InCuHfSe3 (Cmcm) / HSE06 / computed maximum gap around the Fermi energy 1.220 eV / computed gap between the highest occupied and lowest unoccupied levels 1.220 eV
Hf$_{3}$S$_{6}$Se$_{2}$Zr (P3m1, trigonal), neutral hafnium-site vacancy (site 2 of 3), 48-atom cell / HSE06+D3(BJ) / computed maximum gap around the Fermi energy 1.245 eV / computed gap between the highest occupied and lowest unoccupied levels 1.245 eV
chalcopyrite AgInS2 (I-42d), V substituting for In, 1 in 10 / PBEsol (remark: doubtful) / computed maximum gap around the Fermi energy 0.359 eV; vs experimental value: undoped AgInS2 (chalcopyrite, I-42d): band gap = 1.9 eV (direct, at unspecified low temperature, electroreflectance)
BiCl$_{6}$Y (C2, monoclinic), selenium dopant on a chlorine site (site 2 of 3), 1 in 24 / r²SCAN+D3(BJ) / computed maximum gap around the Fermi energy 2.753 eV / computed gap between the highest occupied and lowest unoccupied levels 1.161 eV
Au$_{4}$Br$_{3}$F (Cmm2, orthorhombic), neutral gold-site vacancy (next to 1 F), 32-atom cell / HSE06+D3(BJ) (remark: doubtful: the run may have ended in a false, metastable or unconverged electronic or spin state) / computed maximum gap around the Fermi energy 1.989 eV / computed gap between the highest occupied and lowest unoccupied levels 0.000 eV
Br$_{5}$Cs$_{2}$Tl$_{3}$ (C2/m, monoclinic) / DD-PBE0 / computed maximum gap around the Fermi energy 4.729 eV / computed gap between the highest occupied and lowest unoccupied levels 4.729 eV
CdHg$_{2}$S$_{3}$ (C2, monoclinic) / HSE06+D3(BJ) / computed maximum gap around the Fermi energy 2.219 eV / computed gap between the highest occupied and lowest unoccupied levels 2.219 eV
Au$_{3}$Bi$_{2}$FrRb$_{2}$ (R$\bar{3}$m, rhombohedral), germanium dopant on a bismuth site, 1 in 8 / r²SCAN50 (remark: doubtful: the step to a band edge, which was taken from another method's bands, may not hold here) / computed maximum gap around the Fermi energy 2.361 eV / computed gap between the highest occupied and lowest unoccupied levels 2.361 eV
TlSe-type In$_{0.5}$Ga$_{0.5}$Te, sulfur dopant on a tellurium site, 25% S / r²SCANh / computed maximum gap around the Fermi energy 0.403 eV / computed gap between the highest occupied and lowest unoccupied levels 0.403 eV
Br$_{6}$KNaPb$_{2}$ (R3, rhombohedral), neutral sodium on the lead site (site 1 of 2), 30-atom cell / HSE06 / computed maximum gap around the Fermi energy 3.571 eV / computed gap between the highest occupied and lowest unoccupied levels 0.000 eV
Cd$_{4}$Mg$_{2}$SeTe$_{5}$ (Pmm2, orthorhombic), neutral tellurium-site vacancy (site 2 of 5), 24-atom cell / HSE06 / computed maximum gap around the Fermi energy 1.742 eV / computed gap between the highest occupied and lowest unoccupied levels 1.742 eV
CaPbSn2O6 (Amm2), neutral Pb-on-Sn antisite, 30-atom cell / DD-r²SCANH / computed maximum gap around the Fermi energy 3.685 eV / computed gap between the highest occupied and lowest unoccupied levels 3.685 eV
MnO$_{6}$Pd$_{2}$ (P$\bar{3}$1m, trigonal) / HSE06 / computed maximum gap around the Fermi energy 2.597 eV / computed gap between the highest occupied and lowest unoccupied levels 2.597 eV / largest atomic spin magnetic moment 2.828 μB
K$_{2}$O$_{5}$S$_{2}$ (P2$_{1}$/m, monoclinic), hydrogen dopant on an oxygen site (site 1 of 3), 1 in 20 / HSE12s / computed maximum gap around the Fermi energy 2.974 eV / computed gap between the highest occupied and lowest unoccupied levels 2.974 eV / total spin moment per cell 1 μB / largest atomic spin magnetic moment 0.168 μB
CsRbLi4Sb2 (Pmm2), neutral Sb vacancy (site 2 of 2), 32-atom cell / HISS (remark: doubtful: the k-mesh, or the interpolation on it, may be too coarse) / computed maximum gap around the Fermi energy 0.444 eV / computed gap between the highest occupied and lowest unoccupied levels 0.444 eV
Ca$_{4}$N$_{2}$Pd (Cmcm, orthorhombic), arsenic dopant on a nitrogen site, 12.5% As / PBEsol / computed maximum gap around the Fermi energy 0.219 eV / computed gap between the highest occupied and lowest unoccupied levels 0.219 eV
AgCl$_{6}$Cs$_{2}$Ir (Fm$\bar{3}$m, cubic) / HSE06 / computed maximum gap around the Fermi energy 2.195 eV / computed gap between the highest occupied and lowest unoccupied levels 2.195 eV
Cl$_{7}$KMo$_{2}$O$_{2}$ (C2/c, monoclinic), selenium dopant on a chlorine site (site 4 of 4), 1 in 14 / PBEsol0 / computed maximum gap around the Fermi energy 3.077 eV / computed gap between the highest occupied and lowest unoccupied levels 3.077 eV / total spin moment per cell 3 μB / largest atomic spin magnetic moment 0.455 μB
ordered Sc$_{0.2}$Al$_{0.8}$N (I$\bar{4}$m2, tetragonal), neutral aluminum self-interstitial, 50-atom cell / DD-r²SCANH / computed maximum gap around the Fermi energy 1.762 eV / computed gap between the highest occupied and lowest unoccupied levels 1.502 eV / total spin moment per cell 1 μB / largest atomic spin magnetic moment 0.235 μB; vs experimental value: Sc0.2Al0.8N (wurtzite, P63mc): band gap = 5.4 eV (film, optical absorption)
SSe$_{2}$TeZn$_{4}$ (I$\bar{4}$, tetragonal) / HSE06 / computed maximum gap around the Fermi energy 2.341 eV / computed gap between the highest occupied and lowest unoccupied levels 2.341 eV
CrF$_{5}$SZn (P1, triclinic), neutral chromium on the zinc site (3-fold site), 32-atom cell / PBEsol (remark: doubtful) / computed maximum gap around the Fermi energy 0.376 eV
Bi$_{3}$InS$_{6}$ (Cm, monoclinic), zinc dopant on a bismuth site (site 3 of 3), 1 in 9 / HSE06 (remark: doubtful: the k-mesh, or the interpolation on it, may be too coarse) / computed maximum gap around the Fermi energy 1.410 eV / total spin moment per cell 0.500 μB
ilmenite-type GeMgO$_{3}$ (R$\bar{3}$, rhombohedral) / HSE06 / computed maximum gap around the Fermi energy 5.952 eV / computed gap between the highest occupied and lowest unoccupied levels 5.952 eV; vs experimental value: GeMgO3 (Pbca): optical gap = 5.68 eV (polycrystal, 295 K, diffuse reflectance)
Br$_{6}$Cs$_{2}$FeNa (I4/mmm, tetragonal) / r²SCAN50 (remark: not the ground state) / computed maximum gap around the Fermi energy 5.319 eV / computed gap between the highest occupied and lowest unoccupied levels 5.319 eV / largest atomic spin magnetic moment 4.271 μB
As$_{2}$Ge$_{2}$Te$_{5}$ (P$\bar{3}$m1, trigonal), chlorine dopant on a germanium site, 1 in 8 / MVS / computed maximum gap around the Fermi energy 0.367 eV / computed gap between the highest occupied and lowest unoccupied levels 0.000 eV
Cd$_{6}$STe$_{5}$ (C222, orthorhombic), arsenic dopant on a tellurium site (site 1 of 3), 1 in 20 / HSE06 (remark: doubtful: a missing or small moment may come from starting with too little spin, or none) / computed maximum gap around the Fermi energy 1.374 eV / computed gap between the highest occupied and lowest unoccupied levels 0.000 eV
MgIn2SnAs4 (I-42m), Bi substituting for Mg, 1 in 5 / HSE06 / computed maximum gap around the Fermi energy 0.659 eV / computed gap between the highest occupied and lowest unoccupied levels 0.000 eV
β-BiO$_{4}$Ta, selenium dopant on an oxygen site (site 3 of 8), 1 in 16 / HSE06 / computed maximum gap around the Fermi energy 3.124 eV / computed gap between the highest occupied and lowest unoccupied levels 3.124 eV; vs experimental value: undoped BiO4Ta (P-1): band gap = 2.77 eV (powder, UV-visible diffuse reflectance)
BaIO$_{6}$Rh (P312, trigonal), neutral hydrogen at an interstitial site, 27-atom cell / PBEsol / computed maximum gap around the Fermi energy 0.541 eV / computed gap between the highest occupied and lowest unoccupied levels 0.242 eV
BCl$_{2}$O$_{3}$RbZn$_{2}$ (R32, rhombohedral) / r²SCANh / computed maximum gap around the Fermi energy 5.281 eV / computed gap between the highest occupied and lowest unoccupied levels 5.281 eV; vs experimental value: optical gap = 6.26 eV (UV absorption)
Cd$_{2}$HgTe$_{5}$Zn$_{2}$ (Cm, monoclinic) / PBEsol / computed maximum gap around the Fermi energy 0.256 eV / computed gap between the highest occupied and lowest unoccupied levels 0.256 eV
KS$_{4}$SiY (P2$_{1}$, monoclinic), bismuth dopant on a silicon site, 1 in 4 / HSE06 / computed maximum gap around the Fermi energy 1.793 eV / computed gap between the highest occupied and lowest unoccupied levels 1.082 eV / total spin moment per cell 1 μB / largest atomic spin magnetic moment 0.252 μB